Calculated properties

With DFT-r2SCAN, we obtain for MoPt5 (space group No. 189) an E_form of -0.2 eV per atom.
With v2-sregTM, we obtain for Nb3B4 (space group No. 71) (ε_biax = +1.6% in the (010) plane) an electronic density of states near the Fermi level (within about 0.2 eV) of 0.295 states/eV per atom.
With TPSSh, we obtain for BaMgTe2 (space group P4/mmm) a calculated energy band gap of 0.5 eV.
With MACE-MPA-0 (machine-learned potential), we obtain for Nb3Mo2WC2N4 (space group Cm) (remark: without LO-TO splitting) a highest Γ-point phonon frequency of 609 cm^-1.
Calculations on Mg2Cd4Se2S3Te (space group No. 8) (applied [100]–[010] shear of +1.8%) with DFT-r2SCAN yield a m_e* of 0.16 m_e.
With DFT-PBEsol, we obtain for Ni5GeAs (space group No. 123) an electronic density of states near the Fermi level (within about 0.2 eV) of 0.597 states/eV per atom, a Hill-averaged shear modulus G_H of 66.25 GPa, an E_Hill of 178.8 GPa, an elastic stiffness constant C11 of 277.4 GPa, an elastic stiffness constant C12 of 135.0 GPa and an elastic stiffness constant C13 of 179.2 GPa.
Calculations on Pd3Co (space group No. 194) (ε_biax = -0.75% in the (0001) plane) with mBEEF yield a calculated energy band gap of 0.0 eV.
With r2SCAN+rVV10, we obtain for Pd2NiIn4 (space group No. 166) a calculated energy band gap of 0.0 eV.
With DFT-PBEsol, we obtain for CoRu5Sn6 (space group No. 12) (ε_biax = +1.2% in the (001) plane) a magnetization M of 0.2 μ_B/atom.
Calculations on Zn6TiO8 (space group Fm-3m) with SevenNet-0 (machine-learned potential) yield a bulk modulus B_0 of 142 GPa.
Calculations on CoNi4 (space group No. 87) with HSE12 yield a magnetization M of 1.1 μ_B/atom.
With rev-vdW-DF2, we obtain for S (space group C2221) a mean atomic volume of 24 A^3/atom. Measurements on S (Fddd) find a volume of 25.52 Å³/atom (diffraction).
With DFT-r2SCAN, we obtain for Hf2CoNiSi4 (space group Pm) a volumetric mass density of 8.867 g cm⁻³, a mean distance to the closest neighbouring atom of 2.432 Å, a unit-cell edge length a of 5.142 Å, a unit-cell edge length b of 3.821 Å, a c lattice constant of 6.137 Å and a β (conventional cell) of 114.3 degrees.
Calculations on In2Se (space group C2/m) with DFT-PBEsol yield a mean atomic volume of 26 A^3/atom.
With RPA@r2SCAN, we obtain for TiWPtSi3 (space group No. 38) (remark: doubtful: it includes the strain energy of another functional's geometry) an E_form of -0.2 eV per atom.
With PBEsol0, we obtain for La3AgO6 (space group No. 10) a calculated energy band gap of 3.1 eV.
Calculations on ordered PbMgS0.5Se1.5 (space group No. 99) (at 6 GPa) with DFT-PBEsol yield a calculated lowest direct band-gap energy E_dir of 0.750 eV.
With WC, we obtain for HfPdCu (space group No. 107) (ε_biax = -0.5% in the (110) plane) an electronic density of states near the Fermi level (within about 0.2 eV) of 0.401 states/eV per atom and an average band velocity magnitude at E_F of 4.920 10⁵ m/s.
Calculations on ordered AlTe0.5Se0.25S0.25 (space group No. 160) with rVV10 yield a mean atomic volume of 28 A^3/atom.
Calculations on Pb3MgSe4 (space group R-3m) (+1.5% uniaxial strain along [1-100]) with DFT-PBEsol (remark: doubtful: the gap is so narrow that the bands may be inverted) yield an orientationally averaged effective hole mass (harmonic average) of 0.127 m_e.
With PET-OMat-S (machine-learned potential), we obtain for Ba2Pd6GeAs (space group R-3m) (remark: without LO-TO splitting) a highest Γ-point phonon frequency of 269 cm^-1.
Calculations on ordered Mg0.5Hg0.25Cd0.25Se (space group No. 156) with DFT-r2SCAN yield an orientationally averaged effective hole mass (harmonic average) of 0.322 m_e, a Hill-averaged shear modulus G_H of 15.60 GPa, an E_Hill of 42.42 GPa, an elastic stiffness constant C11 of 72.61 GPa and an elastic stiffness constant C12 of 42.73 GPa.
Calculations on PtHg8 (space group No. 139) with PET-OMAD-S (machine-learned potential) (remark: without LO-TO splitting) yield a highest Γ-point phonon frequency of 96 cm^-1.
With DFT-r2SCAN, we obtain for Ru3Co3Ni2 (space group No. 71) (in the Fe3Co3Ni2 lattice) an electronic density of states near the Fermi level (within about 0.2 eV) of 0.993 states/eV per atom, a spin polarization near the Fermi level of 9.93 % and a max. atomic spin moment m_s of 2.123 μ_B.